First-principles data

Calculations on orthorhombic Ni3Ru7 (Amm2, #38) ((100) biaxial strain, ε = +0.8%) with r2SCAN meta-GGA yield a N(E) within ~0.2 eV of EF of 1.075 states/eV per atom, a strain energy Es of 2.875 meV atom⁻¹ and an average in-plane stress (tensile positive) of 4.594 GPa. Calculations on monoclinic Al2GaInSb4 (Cm, #8) with DFT (PBE) yield a mean bond length between the Sb site and its 4 nearest neighbours of 2.741 Å. With PBE+D3(BJ), we obtain for InGaSSe (R3m) (-3% uniaxial strain along [11-20]) an average electron effective mass of 0.13 m_0. With DFT (PBEsol), we obtain for NaSn3 (Pm-3m) (on the lattice of NaPb3) (remark: without LO-TO splitting) a top zone-centre optical mode of 141 1/cm. Calculations on tetragonal Ga2InAs3 (I-4m2, #119) ((001) biaxial strain, ε = +2.4%) with DFT (PBEsol) yield a lattice parameter along the a axis of 4.198 Å, a c-axis length of 17.05 Å, a density of 5.293 g/cm3, an average nearest-neighbour interatomic distance of 2.514 Å, a minimum distance from Ga to its nearest neighbors of 2.491 Å and a distance from gallium to the furthest atom in its first coordination sphere of 2.497 Å. Calculations on Ga4N3Sb (P3m1) (at 0.5 GPa) with DFT-LDA yield a N(E) within ~0.2 eV of EF of 0.137 states/eV per atom. With rSCAN, we obtain for a 2D sheet of VSe2 (biaxial strain ε∥ = -1%) a net spin moment of 0.3 Bohr magnetons per atom. Calculations on trigonal ordered Si0.5Ge0.5 (P-3m1, #164) ((11-20) biaxial strain, ε = +0.8%) with GFN1-xTB (tight binding) yield a volume of 23 Å^3/atom. Calculations on cubic TiSrO3 (Pm-3m, #221) ((001) biaxial strain, ε = +2%) with PET-OMat-S (machine-learned potential) yield a volume of 13 Å^3/atom. Experiment gives unstrained TiSrO3 (Pm-3m) a volume of 11.85 Å³/atom (diffraction). With r2SCAN meta-GGA, we obtain for Pb2TiRuO6 (Pmm2) (+0.8% biaxial strain in the (001) plane) (remark: doubtful: the k-mesh, or the interpolation on it, may be too coarse) a N(E) within ~0.2 eV of EF of 0.133 states/eV per atom and a spin polarization around the Fermi energy of -77.52 %. With LAK, we obtain for CuMg4P3 (P-6m2) (at 1 GPa) a N(E) within ~0.2 eV of EF of 0.272 states/eV per atom. Calculations on monoclinic Hf3GeSi2N8 (Pm, #6) with DFT (PBEsol) yield a density of 6.959 g/cm3, an average nearest-neighbour interatomic distance of 1.851 Å, a lattice parameter along the a axis of 7.807 Å, a b lattice parameter of 3.210 Å, a c-axis length of 8.033 Å and a lattice angle β of the conventional cell of 113.1 deg. Calculations on monoclinic HfO2 with r2SCAN meta-GGA yield a calculated direct band gap of 4.365 eV. In the lab, it shows a smallest direct gap of 5.61 eV (monoclinic, powder, 300 K, diffuse reflectance). Calculations on BiSbSTe2 (R3m) with DFT-LDA yield an arithmetic mean of the Voigt and Reuss shear moduli of 29.29 GPa, an E_Hill of 73.81 GPa, an elastic stiffness constant C11 of 94.88 GPa, an elastic stiffness constant C12 of 29.19 GPa and an elastic stiffness constant C13 of 37.46 GPa. With GLLB-SC, we obtain for trigonal Ga2InAlO6 (P-3m1, #164) ((0001) biaxial strain, ε = -0.5%) an average electron effective mass of 0.32 m_0. Calculations on LiFeP2O7 (P21) (spins alternating (001) planes) with DFT (PBE) yield a calculated band gap of 1.3 eV. Measurements on LiFeP2O7 (P21) find an optical gap of 2.58 eV (single crystal, absorption edge in optical transmission). With DFT (PBE), we obtain for trigonal HfSTe (P3m1, #156) a N(E) within ~0.4 eV of EF of 0.219 states/eV per atom. With DFT-LDA, we obtain for monoclinic ZrVCo4Si4 (C2/m, #12) a N(E) within ~0.2 eV of EF of 0.615 states/eV per atom and a largest local spin magnetic moment μ_spin of 0.000 Bohr magnetons. Calculations on rhombohedral AgAl (R-3m, #166) with DFT (PBEsol) yield a N(E) within ~0.2 eV of EF of 0.320 states/eV per atom and a ⟨vF⟩ of 10.07 10⁵ m/s. Calculations on orthorhombic Sn2CSe6 (C222, #21) with DFT (PBE) (remark: doubtful: it includes the strain energy of another functional's geometry) yield an E_form of 0.3 eV atom⁻¹. With r2SCAN meta-GGA, we obtain for orthorhombic Nb2ZrHfN4 (Pmm2, #25) ((001) biaxial strain, ε = -2%) a volume of 11 Å^3/atom. Calculations on phi-In2Ag (+1.6% (001) biaxial strain, out-of-plane dimension fixed) with r2SCAN meta-GGA (remark: doubtful: the k-mesh, or the interpolation on it, may be too coarse) yield a N(E) within ~0.2 eV of EF of 0.398 states/eV per atom, a strain energy Es of 4.987 meV atom⁻¹ and an average in-plane stress (tensile positive) of 2.006 GPa. With PET-MAD-S 1.6 (machine-learned potential), we obtain for Mg2Zn3SeTe4 (Imm2) a bulk modulus of 44 GPa. With MACE-MPA-0 (machine-learned potential), we obtain for tetragonal MoW2O9 (P4/mmm, #123) (P = 6 GPa) a volume of 14 Å^3/atom. With DFT (PBEsol), we obtain for monoclinic VPtGeSi (Pm, #6) ((001) biaxial strain, ε = -1.5%) a lattice parameter along the a axis of 5.628 Å, a b lattice parameter of 3.212 Å, a c-axis length of 6.494 Å, a density of 9.812 g/cm3, an average nearest-neighbour interatomic distance of 2.456 Å and a minimum distance from Pt to its nearest neighbors of 2.364 Å. Calculations on a 2D sheet of ZnSnTe2 with DFT (PBEsol) yield an average nearest-neighbour interatomic distance of 2.675 Å, a thickness t measured between outermost atomic centres of 3.162 Å, a lattice parameter along the a axis of 4.317 Å, a b lattice parameter of 4.604 Å and a mean bond length between the Zn site and its 3 nearest neighbours of 2.586 Å. With DFT (PBE), we obtain for NaW2O4 (Fd-3m) (remark: doubtful: it includes the strain energy of another functional's geometry) an E_form of -1.4 eV atom⁻¹. Calculations on monoclinic Zn2Cd3Mg3S8 (C2/m, #12) with DFT-LDA yield a calculated band gap of 0.5 eV. Calculations on TiHfCN (Pm) (+1.6% uniaxial strain along [001]) with MACE-MPA-0 (machine-learned potential) yield a strain energy Es of 3.814 meV atom⁻¹ and a uniaxial normal stress (compression negative) of 6.798 GPa. With DFT (PBE), we obtain for trigonal Mg3SbBi (P3m1, #156) ((0001) biaxial strain, ε = +0.8%) a calculated band gap of 0.0 eV. Calculations on Pt3PdSi4 (Pm) with r2SCAN+rVV10 yield a N(E) within ~0.2 eV of EF of 0.217 states/eV per atom. Calculations on orthorhombic Co3Ir3MoTa (Amm2, #38) with MACE-MPA-0 (machine-learned potential) yield a bulk modulus of 288 GPa.